Calculated properties

Compound & Symmetry & Functional & Remark & Result & experimental value \\
\hline
AlNaGeSe4 & I-4 & hybrid DFT (HSE06) & - & calculated min. direct gap 3.00 eV & - \\
CdB2O4 & Ama2 & hybrid DFT (HSE06) & - & calculated min. direct gap 5.42 eV & - \\
AlLiH4 & I-4 & hybrid DFT (HSE06) & - & calculated min. direct gap 6.96 eV & - \\
zinc-blende CoO & - & hybrid DFT (HSE06) & - & calculated min. direct gap 2.49 eV; density 5.26 g/cm³ & CoO (halite, Fm-3m): density = 6.45 g/cm³ (calculated from molar volume) \\
SnBaLi2S4 & I-42m & r2SCANh & - & calculated min. direct gap 3.60 eV; density 3.46 g/cm³; E_hull (compound itself excluded from the hull) -38 meV atom⁻¹ & band gap = 3.07 eV (tetragonal), density = 3.52 g/cm³ (tetragonal, calculated from X-ray cell) \\
fergusonite NbLuO4 & C2/c & hybrid DFT (HSE06) & - & calculated min. direct gap 5.41 eV; density 7.73 g/cm³; E_hull (compound itself excluded from the hull) -90 meV atom⁻¹ & - \\
La2Ti4O11 & C2/m & hybrid DFT (HSE06) & - & calculated min. direct gap 3.84 eV & - \\
SbTeCl & P63mc & r2SCAN+rVV10 & - & calculated min. direct gap 1.15 eV & - \\
CrPdCl6 & C2 & r2SCAN+U & - & calculated min. direct gap 0.64 eV & - \\
YErN2 & R-3m & hybrid DFT (HSE06) & 4f levels left out & calculated min. direct gap 1.43 eV & - \\
NiNp & Fd-3m & DFT (r2SCAN) & - & calculated min. direct gap 0.17 eV & - \\
hexagonal perovskite CoRbCl3 & - & r2SCAN+U & - & calculated min. direct gap 3.01 eV & - \\
SiF4 & I-43m & r2SCAN+D4 & - & calculated min. direct gap 9.63 eV & - \\
Cu2HgI4 & P-42m & hybrid DFT (HSE06) & - & calculated min. direct gap 1.46 eV & Cu2HgI4 (I-42m): band gap = 1.96 eV (film, optical measurement) \\
CsMnF4 & P4/n & r2SCAN+U & - & calculated min. direct gap 2.12 eV & - \\
Li2CO3 & Cm & r2SCAN0 & - & calculated min. direct gap 8.54 eV; density 2.23 g/cm³ & Li2CO3 (C2/c): optical gap = 7.5 eV (roughly, between 7.1 and 7.6 eV by the onset's assumed shape, at 295 K, by reflection electron energy loss spectroscopy), density = 2.11 g/cm³ (273 K) \\
MgHfF6 & P312 & r2SCAN0 & - & calculated min. direct gap 10.76 eV; density 4.05 g/cm³; E_hull (compound itself excluded from the hull) 154 meV atom⁻¹ & - \\
FeAsO4 & Cc & r2SCAN+U & - & calculated min. direct gap 3.42 eV & - \\
Mo2Na3Br9 & Cm & r2SCAN+U & - & calculated min. direct gap 3.37 eV & - \\
Bi4GeTe7 & P3m1 & hybrid DFT (HSE06) & - & calculated min. direct gap 0.32 eV & Bi4GeTe7 (P-3m1): band gap = 0.21 eV (powder, temperature dependence of resistivity in the intrinsic region) \\
Ca2YH7 & Imm2 & r2SCANh & - & calculated min. direct gap 2.62 eV; density 2.63 g/cm³; E_hull (compound itself excluded from the hull) 49 meV atom⁻¹ & - \\
Ta2CaO6 & P42/mnm & DFT-PBE & - & calculated min. direct gap 2.66 eV & - \\
SmNaO2 & I41/amd & hybrid DFT (HSE06) & 4f levels left out & calculated min. direct gap 5.20 eV & - \\
GaPb2Cl7 & P21/m & hybrid DFT (HSE06) & - & calculated min. direct gap 4.89 eV & - \\